First-principles data

OsS2 (space group Pnnm), on the lattice of FeS2 / PBE0 / calculated minimum vertical band gap: 2.810 eV
rhombohedral As₂Te₃, +2.4% [0001] uniaxial strain / rev-vdW-DF2 / calculated minimum vertical band gap: 0.169 eV [experimental value: unstrained As2Te3 (C2/m): band gap = 1.0 eV (298 K)]
In1 Na1 S2 (space group I4̄2d, #122) / SCAN0 / calculated minimum vertical band gap: 3.971 eV
SnNb2O6 (space group C2/c) / OFR2 / calculated minimum vertical band gap: 1.926 eV
ordered Cd₀.₂₅Mg₀.₅Zn₀.₂₅Te (space group Pmm2, #25) / HSE / calculated minimum vertical band gap: 2.361 eV
ordered Al₀.₅Ga₁.₅Sn₂O₇ (space group P1, #1) / HSE / calculated minimum vertical band gap: 3.354 eV
Mg3 O6 Sc2 (space group R3m, #160), keeping the Mg₃Ga₂O₆ lattice / HSE / calculated minimum vertical band gap: 4.703 eV
As2 Ba3 In2 P2 (space group Cm, #8), biaxially strained by +1.5% in the (001) plane, cell otherwise fixed / HSE / calculated minimum vertical band gap: 1.071 eV / strain energy: 3.148 meV atom⁻¹ / ⟨σ∥⟩ (tension positive): 1.123 GPa
Cs2CdTiO4 (space group I-4) / DFT-LDA / calculated minimum vertical band gap: 3.495 eV
F1 H1 O1 Sr1 (space group P6₃mc, #186), +4.5% shear, axes [11̄00] and [112̄0] / HSE / calculated minimum vertical band gap: 6.600 eV / strain energy: 1.841 meV atom⁻¹ / shearing stress (τ): 0.951 GPa
keatite (SiO₂), +1.2% shear, axes [001] and [110] / HSE / calculated minimum vertical band gap: 7.495 eV [experimental value: unstrained SiO2 (P42/mnm): optical gap = 8.75 eV (single crystal, 290 K, optical absorption threshold)]
SiC2N4 (space group Pn-3m), +3.6% biaxial strain in the (111) plane / evGW@r2SCAN (remark: doubtful: the step to a band edge, which was taken from another method's bands, may not hold here) / calculated minimum vertical band gap: 7.290 eV